First-principles data

AlPO₄ (F4̄3m), on the lattice of AlVO4 / PBEsol (remark: without LO-TO splitting) / top zone-centre optical mode: 938 cm⁻¹
BaIn₄Bi₂ (C2/m) / PBEsol (remark: without LO-TO splitting) / top zone-centre optical mode: 127 cm⁻¹
Sc₂GaN₃ (C2/m) / PET-OMAD-S (machine-learned potential) (remark: without LO-TO splitting) / top zone-centre optical mode: 692 cm⁻¹
SnGe₄SSe₄ (R3m), -2% uniaxial strain along [0001] / PBEsol (remark: doubtful: it relaxed to a cell whose proportions differ from the given one's by over 8%; without LO-TO splitting) / top zone-centre optical mode: 230 cm⁻¹
Cu₂ZnI₄ (P4̄2m) / PET-OMat-S (machine-learned potential) (remark: without LO-TO splitting) / top zone-centre optical mode: 164 cm⁻¹
CaYB₂O₆ (R3̄) / r²SCAN (remark: without LO-TO splitting) / top zone-centre optical mode: 1241 cm⁻¹
CaCdSn₂O₆ (Imm2), on the lattice of CaMgSn2O6 / r2SCAN+D3(BJ) (remark: without LO-TO splitting) / top zone-centre optical mode: 800 cm⁻¹
ZrGeO4 (I41/a), at 10 GPa / PBEsol (remark: without LO-TO splitting) / top zone-centre optical mode: 802 cm⁻¹ [measured: ZrGeO4 (I41/a) at ambient pressure: highest zone-centre phonon = 802 cm⁻¹ (powder, Raman spectroscopy)]
V₆C₃N (R3) / PBEsol (remark: without LO-TO splitting) / top zone-centre optical mode: 723 cm⁻¹
Bi2O2Te (I4/mmm) / HSE03 (remark: without LO-TO splitting) / top zone-centre optical mode: 397 cm⁻¹
Sr₂CdBi₂ (Cmc2₁) / PBEsol (remark: without LO-TO splitting) / top zone-centre optical mode: 146 cm⁻¹
HfAuPtZn (F4̄3m) / HSE06 (remark: without LO-TO splitting) / top zone-centre optical mode: 142 cm⁻¹
α′-CoFe, +1.2% biaxial strain in the (110) plane / MEAM (force field) (remark: without LO-TO splitting) / top zone-centre optical mode: 290 cm⁻¹
CaZrBi₂ (R3̄m), +2.4% uniaxial strain along [1-100] / HSE12s (remark: without LO-TO splitting) / top zone-centre optical mode: 181 cm⁻¹
BaCaPd₂O₆ (Amm2) / r2SCAN+D3(BJ) (remark: without LO-TO splitting) / top zone-centre optical mode: 648 cm⁻¹
NbCoSi (F4̄3m), +4.5% uniaxial strain along [111] / r²SCAN (remark: without LO-TO splitting) / top zone-centre optical mode: 335 cm⁻¹
Pb₂CoZnO₂Se₂ (P3m1) / SevenNet-0 (machine-learned potential) (remark: not the ground state; without LO-TO splitting) / top zone-centre optical mode: 478 cm⁻¹
CuGa₃As₂Te₂ (P4̄m2), +0.5% biaxial strain in the (110) plane / r²SCAN (remark: without LO-TO splitting) / top zone-centre optical mode: 257 cm⁻¹
WC-type NbN, at 5 GPa / PBEsol (remark: without LO-TO splitting) / top zone-centre optical mode: 566 cm⁻¹
Ca₃SiO₅ (P4̄3m), on the lattice of Ca3GeO5 / PBEsol (remark: without LO-TO splitting) / top zone-centre optical mode: 873 cm⁻¹
YScRuAg (P4mm) / PBEsol (remark: without LO-TO splitting) / top zone-centre optical mode: 263 cm⁻¹
Cs₄TlCl₅ (I4), +1.2% uniaxial strain along [100] / PBEsol (remark: without LO-TO splitting) / top zone-centre optical mode: 124 cm⁻¹
LaRu₂Si₂N (I4/mmm) / PBEsol (remark: without LO-TO splitting) / top zone-centre optical mode: 982 cm⁻¹
AgIn₂ (Fm3̄m) / r²SCAN (remark: without LO-TO splitting) / top zone-centre optical mode: 128 cm⁻¹
CdZn7S5Se3 (P3m1) / r²SCAN (remark: without LO-TO splitting) / top zone-centre optical mode: 340 cm⁻¹
Sr₂NiAl (R3m) / r²SCAN (remark: without LO-TO splitting) / top zone-centre optical mode: 282 cm⁻¹
Rb₄Au₄Se₂TeS (Imm2) / r²SCAN (remark: without LO-TO splitting) / top zone-centre optical mode: 321 cm⁻¹
SnBr4 (I-42m) / rev-vdW-DF2 (remark: without LO-TO splitting) / top zone-centre optical mode: 255 cm⁻¹
MgTi₂O₅ (Cmcm) / PET-OMat-S (machine-learned potential) (remark: without LO-TO splitting) / top zone-centre optical mode: 966 cm⁻¹ [measured: highest zone-centre phonon = 784 cm⁻¹ (at room temperature, by Raman spectroscopy, on a powder)]
Ta₃Ir (Pm3̄n), on the lattice of Mo3Ir / PBEsol (remark: without LO-TO splitting) / top zone-centre optical mode: 301 cm⁻¹
LuSc₃O₆ (R3) / PBEsol (remark: without LO-TO splitting) / top zone-centre optical mode: 633 cm⁻¹
AgCuAl₂Te₄ (I4̄), +3% biaxial strain in the (100) plane / PBEsol (remark: without LO-TO splitting) / top zone-centre optical mode: 309 cm⁻¹